Computed values

| crystal | space group | case | functional | remark | ionization energy [eV] | expt. |
|---|---|---|---|---|---|---|
| orthorhombic Si₃GeSn₂(100) | Imm2, no. 44 | H-terminated 4.1 Å slab | DFT (LDA) | - | 4.77 | - |
| CaFCl | P63/mmc | (11-20) surface, 5.9 Å film | HSE06@PBE | - | 7.95 | - |
| rhombohedral WSSe | R3m, no. 160 | nanosheet, 3L | HSE06@PBE | doubtful | 3.96 | - |
| anatase hafnia(001) | - | 7.9 Å slab | DFT-HSE06 | - | 6.95 | - |
| β-Ga2Se3 | Cc | (010) surface, 17.5 Å film | DFT-PBEsol | - | 5.37 | - |
| wurtzite aluminium phosphide(101̄0) | P6₃mc, no. 186 | 10.0 Å slab | DFT-PBEsol | - | 5.69 | - |
| Pb2TeS | P4/mmm | (110) surface, 12.6 Å film | HSE06@PBE | - | 4.76 | - |
| trigonal HgCdSTe(112̄0) | P3m1, no. 156 | 8.7 Å slab | WC | - | 5.30 | - |
| Sn₃S₂Se₄ | - | nanosheet | DFT-PBE | - | 6.14 | - |
| monoclinic ordered Hf₀.₅Zr₀.₅S₂ | P2/m, no. 10 | nanosheet, 2L | DFT (LDA) | - | 6.49 | - |
| corundum-type gallium(III) oxide(0001) | - | 13.4 Å slab | DFT-PBE | - | 6.98 | - |
| MgHgI4 | P21/m | sheet, 1 layer | PBE+D3(BJ) | - | 6.15 | - |
| monoclinic Al₄GeO₈(001) | C2/m, no. 12 | 7.6 Å slab | DFT (LDA) | - | 6.88 | - |
| GaAl4AsSb4 | P1 | (010) surface, 6.5 Å film | DFT-r2SCAN | - | 5.19 | - |
| trigonal In₂GaAs₃(112̄0) | P3m1, no. 156 | 8.4 Å slab | DFT-HSE06 | - | 5.34 | - |
| monoclinic ordered Cd₀.₇₅Zn₀.₂₅O(010) | C2/m, no. 12 | 6.6 Å slab | r²SCAN0+D4 | - | 6.20 | - |
| cubic lanthanum oxyfluoride(110) | F4̄3m, no. 216 | 10.2 Å slab | DFT (LDA) | - | 5.02 | - |
| Cs2O | R-3m | (11-20) surface, 6.4 Å film | PBE+D3(BJ) | - | 2.26 | - |
| ScCdInO4 | R3m | (11-20) surface, 8.5 Å film | DFT (LDA) | - | 5.76 | - |
| trigonal Al₂BAs₃(112̄0) | P3m1, no. 156 | 5.8 Å slab | DFT-PBE | - | 4.57 | - |
| MgS2 | R-3m | (11-20) surface, 10.0 Å film | DFT-PBE | - | 5.03 | - |
| monoclinic zirconium dioxide(001) | - | 8.0 Å slab | DFT-PBE | - | 7.11 | - |
| rhombohedral tungsten disulphide | - | nanosheet, 4L | PBE+D3(BJ) | doubtful | 4.90 | WS2 (R3m): ionisation energy 5.74 eV (film, 1 layer) |
| monoclinic ordered Mg₀.₈Zn₀.₂O(100) | C2/m, no. 12 | 17.2 Å slab | DFT-PBEsol | - | 4.32 | - |
| zinc-blende cuprous chloride(110) | F4̄3m, no. 216 | 7.7 Å slab | DFT (LDA) | doubtful: the cells may differ in a second way, such as a distortion that only some of them made, so their differences needn't come from the stated change | 5.58 | - |
| tetragonal gallium orthophosphate (GaPO₄) | I4̄, no. 82 | (100) surface plane, 9.9 Å slab | DFT-PBE | - | 8.48 | - |
| monoclinic ordered SnS₀.₅Se₁.₅ | P2₁/m, no. 11 | nanosheet, 1L | RPBE+D3 | - | 5.78 | - |
| diamond cubic silicon(111) | - | H-terminated 12.6 Å slab | HSE06@PBE | - | 5.10 | - |
| gamma-triphosphorus pentanitride(100) | Imm2, no. 44 | 3.9 Å slab | DFT-r2SCAN | - | 5.12 | - |
| ZrCoBi | F-43m | (110) surface, 4.4 Å film | HSE03 | - | 4.04 | - |
| orthorhombic CsLaCdN₂(100) | Cmc2₁, no. 36 | 7.4 Å slab | PBE+D4 | - | 2.48 | - |
| KMgAs | P4/nmm | (100) surface, 11.4 Å film | DFT-PBE | - | 3.63 | - |